Computed values

* actinium oxide (P-3m1): DFT (PBEsol) volume per atom 17.8 Å³/atom [measured: volume = 18.16 Å³/atom (diffraction)]